Computed values

| formula | space group | system | theory | remark | computed electronic band gap [eV] | experimental value |
|---|---|---|---|---|---|---|
| B2 ScRu | - | (110) face, t_film = 9.1 Å | r2SCAN | - | 0.0 | - |
| AlTaO4 | Pbcn | (010) face, t_film = 5.6 Å | PBEsol | - | 4.4 | - |
| GeSiO4 | C222_1 | (110) face, t_film = 5.1 Å | PBE | - | 4.2 | - |
| MoRu | Pm-3m | (110) face, t_film = 13.2 Å | PBEsol | - | 0.0 | bulk Mo0.5Ru0.5 (alloy): band gap 0 eV (a metal, no gap) |
| TlAs | F-43m | (110) face, t_film = 9.0 Å | PBEsol | - | 0.3 | - |
| Ta2VN3 | P-62m | - | PBEsol | - | 0.0 | - |
| zinc-blende ZnS | - | - | r2SCAN0 | - | 4.5 | band gap 3.6 eV (sphalerite) |
| WMoSe4 | - | sheet | PBE | - | 1.6 | - |
| CdHgZnTe3 | Imm2 | (100) face, t_film = 9.0 Å | HSE06@PBE | - | 1.8 | - |
| wurtzite ZnSe | P63mc | (10-10) surface, 13.8 Å film | HSE06@PBE | - | 2.7 | bulk ZnSe (wurtzite, P63mc): band gap 2.8 eV |
| Al2O3 | R3m | (11-20) face, t_film = 9.0 Å | PBEsol | - | 3.4 | bulk Al2O3 (hR10, R-3c): band gap 8.7 eV (ceramic, >99% purity) |
| Cd3HgTe4 | Cm | (010) face, t_film = 6.9 Å | PBEsol | - | 1.6 | Cd0.75Hg0.25Te (alloy, F-43m): optical gap 1.15 eV (film, electrodeposited as x = 0.72, annealed at 300 C with Hg loss, optical absorption) |
| Sn2GeSi | C2/m | (001) surface, 22.5 Å film, hydrogen-capped | PBE+D3 | doubtful: the gap is so narrow that the bands may be crossed or inverted | 0.0 | - |
| Ni2AlAs | Pmn2_1 | - | AM05 | - | 0.0 | - |
| MgZn2O3 | Cm | - | HSEsol | - | 3.1 | MgZn2O3 (alloy, P63mc): band gap 3.99 eV (film, optical transmission) |
| rock-salt CdO | - | - | revTPSS | - | 0.0 | band gap 0.84 eV (rocksalt, 300 K, indirect) |